DFT results

Experiment gives unstrained PbZrO3 (Amm2) a volume of 14.36 Å³/atom (diffraction). Within CHGNet 0.3.0+D3(BJ) (machine-learned potential), PbZrO₃ (PZO) [Amm2, #38] (-0.75% uniaxial deformation along [001]) is found to have a V/N of 14.9 Å3/atom. Within DFT-PBEsol, Nb₇Ta₃ [C2/m, #12] is found to have a V/N of 17.6 Å3/atom. Within DFT (r2SCAN), InNi₁₂Si₃ [P4/mmm, #123] is found to have a V/N of 10.9 Å3/atom. Pt₂Nb₃Hf₃ [Pmm2, #25] was studied in PET-OMAD-S (machine-learned potential), where its V/N equals 17.9 Å3/atom. Within PET-OMat-S (machine-learned potential), ZnRh₅Co₄ [P4/mmm, #123] (+1% uniaxial deformation along [100]) is found to have a V/N of 13.0 Å3/atom. Within SevenNet-l3i5 (machine-learned potential), Fe2Si [P-3m1] is found to have a V/N of 10.8 Å3/atom. Within DFT-PBEsol, TiCo₂Ce₂GeH₂ [P4mm, #99] is found to have a V/N of 14.4 Å3/atom. Within hybrid DFT (HSE06), Al₂Cr₃MoC₂ [P3m1, #156] ((10-10) plane strained biaxially by +0.5%) is found to have a V/N of 11.4 Å3/atom. Within DFT (r2SCAN), Ni₃Pt₂Mo₃Mn₂ [P4/mmm, #123] ((110) plane strained biaxially by +1%) (remark: doubtful: the cell isn't fully relaxed) is found to have a V/N of 13.8 Å3/atom. Within DFT (r2SCAN), Li2Ba7Cd2P12O40 [P-1] is found to have a V/N of 14.2 Å3/atom. Pt₇CoGe₄ [Pm, #6] ((001) plane strained biaxially by +1%) was studied in DFT-PBEsol, where its V/N equals 14.8 Å3/atom. α-ThSi2-type lanthanum disilicide was studied in DFT (r2SCAN), where its V/N equals 21.8 Å3/atom. Measurements on unstrained NaNiO2 (C2/m) find a volume of 9.98 Å³/atom (diffraction). monoclinic sodium nickelate ((001) plane strained biaxially by -0.75%) was studied in DFT (LDA), where its V/N equals 9.2 Å3/atom. Sn₃Ge₁₂Pb [P3m1, #156] (+0.5% uniaxial deformation along [11-20]) was studied in optPBE-vdW, where its V/N equals 27.6 Å3/atom. Within r2SCAN+rVV10, C2I4O2Pt2 [C2/c] (at 2 GPa) is found to have a V/N of 25.0 Å3/atom. Experiment gives AgTi (P4/mmm) a volume of 17.17 Å³/atom (diffraction). Within PET-OMat-S (machine-learned potential), AgTi [P4/mmm, #123] is found to have a V/N of 17.2 Å3/atom. Al₂Co₅V [R-3m, #166] was studied in MACE-MPA-0 (machine-learned potential), where its V/N equals 11.6 Å3/atom. Within DFT (LDA), AlRhSr₂ [R3m, #160] is found to have a V/N of 30.7 Å3/atom. Within DFT-PBEsol, WMoRuCo3 [R3m] is found to have a V/N of 12.4 Å3/atom. Experiment gives GaNbO4 (C2) a volume of 12.59 Å³/atom (diffraction). GaNbO₄ (gallium niobate) [P1, #1] (ordered P1 structure with 65% unlike-atom pairs) was studied in DFT-PBEsol (remark: doubtful: it relaxed to a cell whose proportions differ from the given one's by over 8%), where its V/N equals 12.6 Å3/atom. Within hybrid DFT (HSE06), IrW₅ [Cmmm, #65] is found to have a V/N of 15.6 Å3/atom. Sn₂TaZrS₈ [P2/m, #10] was studied in rev-vdW-DF2, where its V/N equals 22.5 Å3/atom. NiPt₅Fe₄ [P4/mmm, #123] was studied in DFT-PBEsol, where its V/N equals 13.3 Å3/atom. Within DFT-PBEsol, Cr₃Ti₂Zr₂N₇ [R3m, #160] is found to have a V/N of 9.6 Å3/atom.